crystal, symmetry, system, experiment, theory, remark, result
S, "P3_221, #154", at 1.5 GPa, -, GW (G0W0@PBE), -, calculated smallest direct gap 3.335 eV
C4H4TlI3N2, "P-1, #2", at 4 GPa, -, optB88-vdW, -, calculated smallest direct gap 1.414 eV
CsMgBiCl6, "P312, #149", at 3 GPa, -, N12, -, calculated smallest direct gap 4.072 eV
C4MnNS5, "C2/c, #15", at 2 GPa, -, rVV10, -, calculated smallest direct gap 1.113 eV
RbAuF6, R-3m, -, -, MGGAC, -, calculated smallest direct gap 3.194 eV
AgAuBr4, "C2/m, #12", -, -, HSE06+D3(BJ), -, calculated smallest direct gap 1.546 eV; median energy of the optical transitions 2.951 eV
La3CuZrS7, "P6_3, #173", -, -, r2SCAN, -, calculated smallest direct gap 2.200 eV
KSiO2H, Cmcm, on the lattice of KCO2H, -, HSE06, -, calculated smallest direct gap 3.550 eV
C15H10O2, "P-1, #2", -, -, r2SCAN0, -, calculated smallest direct gap 3.250 eV
CdGa2SiAs4, "I-42m, #121", -, -, HSE06, -, calculated smallest direct gap 1.181 eV
CS2, "P4_2/mnm, #136", -, -, DD-RSH-CAM, -, calculated smallest direct gap 5.150 eV
ordered In0.2Al0.8Sb0.4As0.6, "I-4m2, #119", -, -, vdW-DF3-opt2, -, calculated smallest direct gap 0.690 eV
C7H5I2NO2, "P-1, #2", -, -, RS-DDH, -, calculated smallest direct gap 4.553 eV
Y2C3N6, "C2/m, #12", uniaxial [010] strain of +1%, -, HSE06, -, "calculated smallest direct gap 3.825 eV; energy relative to the unstrained cell 0.354 meV/atom; uniaxial stress, positive in tension 1.054 GPa"
CsRbOsO4, I-4, -, -, PBEsol, -, calculated smallest direct gap 1.519 eV
RbPbBi, "P6_3mc, #186", biaxially strained by +2% in the (11-20) plane, -, GW (G0W0@HSE06), -, calculated smallest direct gap 0.623 eV
Ag3AuHg2O8, "P-1, #2", -, -, r2SCAN, -, calculated smallest direct gap 0.944 eV
K2LiGaF6, "Fm-3m, #225", at 5 GPa, -, HSE06, -, calculated smallest direct gap 9.289 eV
SrSnZr2O6, R3, -, -, MS-B86bl, -, calculated smallest direct gap 3.353 eV
Na2La2SbCl5, "I4/mmm, #139", at 1 GPa, -, HSE06+D3(BJ), -, calculated smallest direct gap 0.318 eV
CaSc2O4, "Pnma, #62", "[100], [010] shear strain component = +5.4%", -, HSE06, -, calculated smallest direct gap 5.220 eV
ZrSn2S4Se2, "Cm, #8", -, -, rev-vdW-DF2, -, calculated smallest direct gap 0.644 eV
ScAl6BN8, P3m1, -, -, rev-vdW-DF2, -, calculated smallest direct gap 3.003 eV
CaSnN2, "P4/nmm, #129", fixed CaZrN2 cell, unstrained CaSnN2 (R-3m): band gap = 2.3 eV (UV-vis diffuse reflectance), AM05, -, calculated smallest direct gap 0.865 eV
InSnO3, "P-31m, #162", biaxially strained by -0.8% in the (0001) plane, -, HSE06, -, calculated smallest direct gap 2.537 eV; median energy of the optical transitions 7.824 eV
InGeTe3, "P-31m, #162", +1% biaxial (0001) strain at constant perpendicular cell length, -, HSE06, -, calculated smallest direct gap 1.124 eV
ordered Cd0.25Mg0.75S0.625Te0.375, "P3m1, #156", biaxially strained by +1% in the (0001) plane, -, LDA, -, calculated smallest direct gap 0.436 eV
HgAlSbS, "R3m, #160", -, -, r2SCAN, doubtful: the gap is so narrow that the bands may be crossed or inverted, calculated smallest direct gap 0.017 eV
ordered AlP0.125As0.5Sb0.375, "R3m, #160", -, -, r2SCAN, -, calculated smallest direct gap 0.938 eV
C10H8N2S2, "P2_1/c, #14", -, -, HSE06+D3(BJ), -, calculated smallest direct gap 3.824 eV
ordered Cd0.75Zn0.25Se0.75Te0.25, "Pmm2, #25", -, -, MN12-SX, -, calculated smallest direct gap 1.362 eV
Hg3GeO4, P1, -, -, TASK, -, calculated smallest direct gap 3.100 eV